Formula, Space group, System, measured, Theory, Result
trigonal Zr2SSe2Te, "P3m1, #156", on the lattice of Ge2SSe2Te, -, rVV10, lowest zone-centre optic mode frequency (negative when imaginary) 22.52 cm⁻¹
monoclinic NbYSe4, "C2/c, #15", -2% biaxial strain in the (010) plane, -, r2SCAN, lowest zone-centre optic mode frequency (negative when imaginary) 53.10 cm⁻¹
tetragonal ULi3O4, "I4/mmm, #139", +2% uniaxial strain along [100], -, PET-OMat-S (machine-learned potential), lowest zone-centre optic mode frequency (negative when imaginary) 121.0 cm⁻¹
tetragonal AlP, "P42/mnm, #136", +1.5% biaxial strain in the (100) plane, "unstrained AlP (F-43m): electronic permittivity = 7.54, refractive index = 3.03 (near the band gap wavelength)", r2SCAN, lowest zone-centre optic mode frequency (negative when imaginary) 56.38 cm⁻¹; mean electronic dielectric constant ε_∞ 7.153; n_∞ (orientational average) 2.674
zinc-blende InP, F-43m, +2% biaxial strain in the (110) plane, -, LDA+SOC, lowest zone-centre optic mode frequency (negative when imaginary) 288.8 cm⁻¹
orthorhombic Sn3NiLa2, "Pmm2, #25", -, -, PET-OMat-S (machine-learned potential), lowest zone-centre optic mode frequency (negative when imaginary) -34.37 cm⁻¹
rhombohedral ZnMgPb3Te5, "R3m, #160", -, -, PBEsol, lowest zone-centre optic mode frequency (negative when imaginary) 29.45 cm⁻¹
cubic CuRuMo2, "Fm-3m, #225", -, -, PET-OMat-S (machine-learned potential), lowest zone-centre optic mode frequency (negative when imaginary) -96.94 cm⁻¹
cubic Mo2W, "Fd-3m, #227", on the lattice of WCr2, -, HSE06, lowest zone-centre optic mode frequency (negative when imaginary) 131.1 cm⁻¹
orthorhombic CoZr2Si2, "Immm, #71", on the lattice of Zr2PdSi2, -, PBEsol, lowest zone-centre optic mode frequency (negative when imaginary) 149.4 cm⁻¹
rhombohedral Au3RbSi, "R3m, #160", +1.5% biaxial strain in the (11-20) plane, -, HSE06, lowest zone-centre optic mode frequency (negative when imaginary) 43.34 cm⁻¹
trigonal Sn2HfO6, "P-31m, #162", +1.2% uniaxial strain along [0001], -, r2SCAN, lowest zone-centre optic mode frequency (negative when imaginary) 106.0 cm⁻¹; mean electronic dielectric constant ε_∞ 4.205; n_∞ (orientational average) 2.051; birefringence Δn (n_e − n_o) -0.056